Simulation summary

[SevenNet-0 (machine-learned potential)] Hf₄Pt₃Co (Pm, no. 6) (remark: without LO-TO splitting): top optical phonon = 182 cm-1
[r2SCAN+rVV10] rhombohedral graphite (carbon) (R3̄m, no. 166), uniaxial strain ε = +1.5% along [112̄0]: lattice constant c = 10.04 Å, density = 2.251 g/cm³, mean distance to the nearest neighbour = 1.418 Å, shortest distance from C to its first shell of neighbours = 1.418 Å, longest distance from C to its first shell of neighbours = 1.432 Å, mean transverse strain = -0.052 %; vs measured: unstrained C (graphite β, rhombohedral, R-3m): a = 2.461, c = 10.064 Å (298 K); unstrained C (pyrolytic carbon): density = 2.2 g/cm³ (293 K)
[SevenNet-l3i5 (machine-learned potential)] Hf₄VC₂N₃ (I4mm, no. 107): energy of formation = -1.31 eV/atom
[r2SCAN+D3(BJ)] HfTa₂Te₆ (C2/m, no. 12), at p = 2 GPa: lattice constant a = 14.63 Å, lattice constant b = 3.720 Å, lattice constant c = 9.296 Å, density = 9.083 g/cm³, mean distance to the nearest neighbour = 2.780 Å, shortest distance from Hf to its first shell of neighbours = 2.813 Å
[r2SCAN] TiCrAl₆ (P4/mmm, no. 123): net moment = 0.30 μB/atom
[HSEsol] Fe₆Ga₂N (P4/mmm, no. 123): calculated band gap = 0.00 eV
[HSE06+D3(BJ)] Pt₃NiS₈ (R3̄m, no. 166): calculated band gap = 0.71 eV
[MS1] CaCu₄In (F4̄3m, no. 216), at p = 2 GPa: volume = 15.1 Å³/atom
[PBEsol] Cs₂Cu₂Cd₂Se₃S (Cm, no. 8), uniaxial strain ε = +0.75% along [100] (remark: doubtful): hole mass (harmonic mean over directions) = 1.113 m_e
[HSE06@PBE] InGaN₂ (R3m, no. 160), +1.2% shear, axes [112̄0] and [11̄00]: calculated smallest direct gap = 1.124 eV; vs measured: In0.5Ga0.5N (alloy, wurtzite, P63mc): band gap = 1.75 eV (film, 295 K, optical absorption)
[PET-OMat-S+D3(BJ) (machine-learned potential)] In₂GaAlSb₂As₂ (Cm, no. 8): energy of formation = -0.13 eV/atom
[AM05] Fe6InGaB (P-6), spins ferromagnetic: net moment = 1.53 μB/atom
[LDA] Y₃Si₅N₉O (Pbcm, no. 57): calculated smallest direct gap = 2.871 eV
[PET-OMAD-S (machine-learned potential)] Mg4Hg3Se3Te4 (R3m): bulk modulus = 40 GPa
[HSE06] lithium orthoantimonate (Li₃SbO₄) (I4/mmm, no. 139): mean electron mass = 0.60 m_e
[PBEsol] Li₂CaZrAs₄ (P4mm, no. 99), under biaxial strain of +0.75% in the (110) plane: calculated band gap = 0.00 eV
[PET-OMat-S (machine-learned potential)] Be₂Zn₅Se₂Te₅ (R3m, no. 160): lowest optical phonon at the zone centre (negative if imaginary) = 25.80 cm⁻¹
[PET-OMAD-S (machine-learned potential)] divanadium carbide (V₂C) (I4/mcm, no. 140): shear modulus (Hill average) = 163.1 GPa, Young's modulus (Hill average) = 408.4 GPa, elastic constant C11 = 528.8 GPa, elastic constant C12 = 112.5 GPa, elastic constant C13 = 188.5 GPa, elastic constant C33 = 430.8 GPa
[r2SCAN] MgPb₃Sn₂Se₆ (P3m1, no. 156), uniaxial strain ε = -1% along [112̄0]: volume = 27.1 Å³/atom
[ωB97X] TlRbLi2Te2 (P4mm), on the lattice of CsRbLi2Te2: calculated smallest direct gap = 6.240 eV
[PBEsol] MnPt₂Al (Cmmm, no. 65), under biaxial strain of +1% in the (010) plane (remark: not the ground state): density of states within about 0.2 eV of the Fermi level = 0.440 states/eV per atom, mean Fermi velocity = 4.582 10⁵ m/s, spin polarisation near the Fermi level = -13.70 %, largest spin moment on one atom = 3.656 μB, orbital moment of the most magnetic element = 0.044 μB, energy relative to the unstrained cell = 2.063 meV/atom
[PBEsol] GeSiO₄ (P4̄2₁m, no. 113), under biaxial strain of -0.8% in the (001) plane: hole mass (harmonic mean over directions) = 1.252 m_e, energy relative to the unstrained cell = 1.748 meV/atom, mean in-plane stress, positive in tension = -3.761 GPa
[GW (G0W0 from r2SCAN)] C₂F₃N (P2₁/c, no. 14), at p = 1.5 GPa: calculated band gap = 11.90 eV
[RPA@PBEsol] MoCo₄Al₅ (P4/mmm, no. 123) (remark: doubtful: it includes the strain energy of another functional's geometry): energy of formation = -0.40 eV/atom